{"compound": "VSn₃S₇Se", "space_group": "P3m1", "system": "(0001) biaxial strain, ε_∥ = -3%, ε_⊥ = 0", "method": "HSE06+D3(BJ)", "magnetization M [μB per atom]": 0.1}
{"compound": "iron(III) antimonate (FeSbO₄)", "space_group": "I4₁md", "system": "under biaxial strain of +2.4% in the (001) plane", "method": "r2SCAN+rVV10", "magnetization M [μB per atom]": 0.0}
{"compound": "BaCeMn₂O₆", "space_group": "P4/mmm", "method": "PBEsol+U", "magnetization M [μB per atom]": 0.8}
{"compound": "ErZrCo₂", "space_group": "Fm-3m", "system": "under biaxial strain of +1.5% in the (110) plane", "method": "HISS", "magnetization M [μB per atom]": 1.1}
{"compound": "SiMnSe₄", "space_group": "C2/m", "system": "using the TiMnSe₄ cell parameters", "method": "HSE06", "magnetization M [μB per atom]": 0.5}
{"compound": "WIr₂Co", "space_group": "I4/mmm", "system": "parallel spin alignment", "method": "PBEsol", "magnetization M [μB per atom]": 0.3}
{"compound": "Ta₃Co", "space_group": "Cmcm", "system": "using the Ta₃Rh cell parameters", "method": "r2SCAN", "magnetization M [μB per atom]": 0.3}
{"compound": "Co₅PdGe₃", "space_group": "Amm2", "method": "HSE06", "magnetization M [μB per atom]": 0.8}
{"compound": "LaMn₂GeSi", "space_group": "I4mm", "system": "under biaxial strain of +1% in the (001) plane", "method": "AM05", "magnetization M [μB per atom]": 0.7}
{"compound": "Ta₄RuCo₇", "space_group": "P2/m", "method": "r2SCAN", "magnetization M [μB per atom]": 0.9}
{"compound": "perovskite potassium trifluoronickelate", "system": "under biaxial strain of +1.5% in the (001) plane", "method": "r2SCAN", "magnetization M [μB per atom]": 0.0}
{"compound": "Fe₄Ir₂GaGe", "space_group": "P-4m2", "method": "r2SCAN", "magnetization M [μB per atom]": 1.4}
{"compound": "SrCaFeN₂", "space_group": "C2/m", "system": "[100] axis strained uniaxially by -2.25%", "method": "MS2", "magnetization M [μB per atom]": 0.0}
{"compound": "europium hydride chloride (EuHCl)", "space_group": "P4/nmm", "system": "[110] axis strained uniaxially by +1%", "method": "PBEsol", "magnetization M [μB per atom]": 2.3}
{"compound": "Cs2Cu2CrTe4", "space_group": "C2/m", "method": "PBEsol", "magnetization M [μB per atom]": 0.3}
{"compound": "UAsS", "space_group": "I4/mmm", "experiment": "UAsS (P4/nmm): saturation moment per atom = 0.39 μB (4.2 K, spontaneous moment from easy-axis magnetisation)", "method": "HSE06", "magnetization M [μB per atom]": 0.9}
{"compound": "CoPdNi₄", "space_group": "C2/m", "system": "[100] axis strained uniaxially by +3%", "method": "r2SCAN", "magnetization M [μB per atom]": 0.9}
{"compound": "Hf2Ru3N5", "space_group": "I4/mmm", "method": "LDA", "magnetization M [μB per atom]": 0.1}
{"compound": "Ag₃Mn₃VS₈", "space_group": "R-3m", "system": "under biaxial strain of +0.75% in the (0001) plane", "method": "BEEF-vdW", "magnetization M [μB per atom]": 0.8}
{"compound": "TiCo", "space_group": "Pm-3m", "system": "[111] axis strained uniaxially by -2.4%", "method": "WC", "remark": "doubtful", "magnetization M [μB per atom]": 0.3}
{"compound": "NbMnPt₄Al₂", "space_group": "P4/mmm", "system": "using the CrMnPt₄Al₂ cell parameters", "method": "r2SCAN", "magnetization M [μB per atom]": 0.0}
{"compound": "disodium hexafluoroiridate (Na₂IrF₆)", "space_group": "P-31m", "system": "at 2.5 gigapascals", "method": "HISS", "magnetization M [μB per atom]": 0.1}
{"compound": "SnCu₃O₄", "space_group": "Fmm2", "method": "PBEsol", "magnetization M [μB per atom]": 0.1}
{"compound": "dicobalt boride (Co₂B)", "space_group": "I4/mcm", "system": "[110] axis strained uniaxially by +1%", "experiment": "Co2B (I4/mcm): net moment = 0.54 μB/atom (at a low temperature, by magnetometry, on a single crystal)", "method": "HSE12s", "remark": "doubtful: it relaxed to a cell whose proportions differ from the given one's by over 8%", "magnetization M [μB per atom]": 1.4}
{"compound": "Ge₂Cu₃ZnO₆", "space_group": "P4mm", "system": "using the Ge₂Sn₃ZnO₆ cell parameters", "method": "r2SCAN+rVV10", "remark": "doubtful", "magnetization M [μB per atom]": 0.1}
{"compound": "BaCrPO₆", "space_group": "P312", "system": "using the BaMoPO₆ cell parameters", "method": "WC", "magnetization M [μB per atom]": 0.1}
{"compound": "Nb₂Co₇", "space_group": "C2/m", "system": "(100) biaxial strain, ε_∥ = +1.6%, ε_⊥ = 0", "method": "r2SCAN", "magnetization M [μB per atom]": 1.0}
{"compound": "manganese aluminium boride MAB phase", "method": "r2SCAN+rVV10", "magnetization M [μB per atom]": 0.2}
{"compound": "MnSe2", "space_group": "P-3m1", "system": "spins 120° spiral", "experiment": "MnSe2 (P-3m1): saturation moment per atom = 1.3 μB (monolayer, film, approximate, MBE-grown on GaSe-seeded GaAs)", "method": "rev-vdW-DF2", "magnetization M [μB per atom]": 0.0}
{"compound": "NdCN₂F", "space_group": "Cmcm", "method": "MS1", "magnetization M [μB per atom]": 0.6}
{"compound": "Tl2CuMnCl6", "space_group": "C2/m", "system": "spins 120° spiral", "method": "r2SCAN", "magnetization M [μB per atom]": 0.0}
{"compound": "FeSn", "space_group": "C2/m", "system": "spins ferromagnetic", "method": "r2SCAN", "magnetization M [μB per atom]": 1.1}